Simulation summary

triclinic MoWS₈ (P1, no. 1) / vdW-DF-cx / atomic volume 22.5 Å³/atom
LuVWO6 (Pna21) / r2SCAN+U / ΔHf -2.86 eV per atom
trigonal Sc₃O₂N (P3̄m1, no. 164) / DFT-r2SCAN / magnetic moment 0.00 μ_B/atom
beta-K2SO4-type Ba₂SiO₄ / r2SCAN0 / atomic volume 15.8 Å³/atom [measured: volume = 15.84 Å³/atom (diffraction)]
orthorhombic Al₃Co₂Mn₅V₂ (Immm, no. 71), (110) surface plane / DFT-r2SCAN / surface energy σ 2.19 J/m²
tetragonal Sc₃Cu₄LuO₄Se₄ (P4mm, no. 99) / DFT-r2SCAN / ΔHf -2.04 eV per atom
Li2InGaTe4 (I-4) / r2SCAN+rVV10 / calculated density 4.74 g/cm3 / energy relative to the most stable decomposition products 1 meV/atom / E_coh 3.10 eV per atom
triclinic CaSnC₂O₆ (P1, no. 1) / DFT-HSE06 / calculated minimum direct energy gap 5.09 eV / calculated density 3.57 g/cm3
trigonal ZnMgSrP₂ (P3m1, no. 156) / r2SCAN+rVV10 / calculated density 3.68 g/cm3 / energy relative to the most stable decomposition products 4 meV/atom / E_coh 3.50 eV per atom
hexagonal NiTbGeH₂ (P6₃/mmc, no. 194) / DFT-r2SCAN / intrinsic resistivity at 300 K 14.4 μΩ·cm
orthorhombic CoBO₃ (Pbca, no. 61) / DFT-r2SCAN / MFP below which phonons contribute 50% of κ_lat at 300 K (r²SCAN, BTE) 177.5 nm / proportion of heat-carrying phonon scattering due to four-phonon interactions in an r2SCAN BTE calculation at 300 K 1.0 %
tetragonal LiRb₃Br₄ (P4/nmm, no. 129) / r2SCAN+rVV10 / ΔHf -1.91 eV per atom